DFT results

With DFT (r2SCAN), we obtain for tetragonal Ruddlesden–Popper Ca3Mn2O7 a volume of 11.0 Å³ per atom. In the lab, Ca3Mn2O7 (Cmcm) shows a volume of 11.21 Å³/atom (diffraction).

Calculations on AlSiO3 in P-31m with DFT (r2SCAN) yield a volume of 10.7 Å³ per atom.

Calculations on Li4Sr3Si2N6 in C2/m with DFT (r2SCAN) yield a volume of 12.2 Å³ per atom.

With DFT (r2SCAN), we obtain for V5Ge3B in P63/mcm a volume of 12.7 Å³ per atom.

With DFT (r2SCAN), we obtain for Li2Ni(CO3)2 in P21/c a volume of 9.9 Å³ per atom.

Calculations on MgGa2SiN4 in Pmn21 with DFT (r2SCAN) yield a volume of 11.0 Å³ per atom.

Calculations on La2PtGe3 in P6/mmm with DFT (r2SCAN) yield a volume of 23.2 Å³ per atom.

With optB86b-vdW, we obtain for Pd2Te3 in R-3m a volume of 23.8 Å³ per atom.

Calculations on ordered Cd0.5Zn0.5Te in I-42d with r²SCANh yield a volume of 31.6 Å³ per atom.

With DFT (r2SCAN), we obtain for GdPdZn in Pnma a volume of 19.8 Å³ per atom.

With DFT (r2SCAN), we obtain for HfMnAl in Amm2 a volume of 16.5 Å³ per atom.

Calculations on Tl-1201 (TlSr2CuO5) in P4/mmm with DFT (r2SCAN) yield a volume of 13.6 Å³ per atom.